At the HSEsol level, Ba2OsGaO6 (space group Fm-3m) (remark: not the ground state) shows a largest on-site spin moment of 1.414 μB.

According to DFT (PBEsol), NaMoO2 (space group R-3m) ((11-20)-plane biaxial strain: -0.75%) has a c lattice constant of 17.58 Å, a crystallographic density Dx of 6.220 g/cm³, a mean nearest-neighbour distance of 2.148 Å, a shortest O–neighbor distance in the first coordination shell of 2.111 Å, a distance from O to its farthest first-shell neighbor of 2.273 Å and a lattice strain Δd/d0 of the (11-20) planes of 0.455 %. As measured, unstrained NaMoO2 (α-NaFeO2 type, R-3m) has a = 2.92, c = 17.12 Å.

According to DFT (PBE), Mn2NiZnAl4 (space group Pmmm) ((001)-plane biaxial strain: -1.5%) has a net magnetization of 0.57 μB per atom.

At the PET-MAD-S 1.6+D3(BJ) (machine-learned potential) level, ordered In0.25Ga0.75Se (space group P3m1) shows an atomic volume of 25.5 A^3/atom.

According to MACE-MPA-0 (machine-learned potential), Bi4P3Cl3 (space group Cm) has a ΔHf of -0.34 eV/atom.

According to WC, a 2D form of ordered GeS0.5Se0.5 (strained +1% along both in-plane axes) has an IP of 4.56 eV.

At the DFT (PBEsol) level, RhPtCuAl3 (space group Pmmm) shows a N(E) within ~0.2 eV of EF of 0.360 states/eV per atom.

According to MACE-MPA-0 (machine-learned potential), Au2CuSn (space group C2/m) (at 0.5 GPa) has an atomic volume of 18.4 A^3/atom.

According to DFT (PBE), CoNi2Si6 (space group P-3m1) ((0001)-plane biaxial strain: -0.5%) has an atomic volume of 13.0 A^3/atom.

At the DFT (PBE) level, Ni4GeSi3 (space group P21) (at 10 GPa) shows a calculated band gap of 0.00 eV.

At the DFT (PBE) level, SnSi7 (space group P-43m) (on the lattice of Si7Ge) shows a mean nearest-neighbour distance of 2.368 Å and a mean distance d_avg of the 4 nearest atoms from the Sn site of 2.503 Å.

According to DFT (PBE), LuBiAl2O6 (space group P4/mmm) (at 7.5 GPa) (remark: without LO-TO splitting) has a highest Γ-point phonon frequency of 817 1/cm.

According to hybrid DFT (HSE06), a 2D form of ordered SnSe1.5S0.5 has a calculated direct band gap of 1.479 eV.

At the DFT-LDA level, MnFeGe2 (space group P21) (+1.6% uniaxial strain along [100], other dimensions held) shows a calculated band gap of 0.00 eV.

At the DFT (PBE) level, Ba2PbHfO6 (space group P4/mmm) shows a lowest optical phonon frequency at Γ (imaginary shown as negative) of -65.07 1/cm.

At the rigid-ion Morse (force field) level, MnZnO2 (space group P3m1) (remark: not the ground state) shows a Hill-averaged shear modulus GH of 26.63 GPa, a Young's modulus (Voigt–Reuss–Hill average) of 74.05 GPa, a C11 of 155.7 GPa, a C12 of 103.7 GPa, a C13 of 94.27 GPa and a C33 of 126.9 GPa.

At the MACE-MPA-0 (machine-learned potential) level, ZnIn5 (space group R32) shows an atomic volume of 25.5 A^3/atom.

At the DFT (r2SCAN) level, Au3Ag2In2Si3 (space group Pm) shows a mean first-shell distance ⟨R⟩ for the Si site of 2.960 Å.

At the DFT (PBE) level, TiAlN2 (space group Pmmn) shows a N(E) within ~0.2 eV of EF of 0.265 states/eV per atom.

According to DFT (PBE), wurtzite BAs (space group P6_3mc) has an atomic volume of 13.9 A^3/atom. In experiments on BAs (F-43m), the volume is 13.63 Å³/atom (diffraction).

At the PW91 level, ordered In0.75Ga0.25P (space group P-43m) (ε_biax = -3% in the (001) plane, all other strains zero) shows a conduction-band effective mass of 0.09 m0.

According to DFT (PBEsol), CuCd2ZnO4 (space group P3m1) has an atomic volume of 13.7 A^3/atom.

At the PET-OMAD-S (machine-learned potential) level, sphalerite (ZnS) ((001)-plane biaxial strain: +1%) shows an atomic volume of 19.4 A^3/atom. In experiments on unstrained ZnS (F-43m), the volume is 19.84 Å³/atom (diffraction).

At the DFT-LDA level, marcasite-type OsAs2 ((010)-plane biaxial strain: +0.5%) shows a calculated direct band gap of 0.837 eV.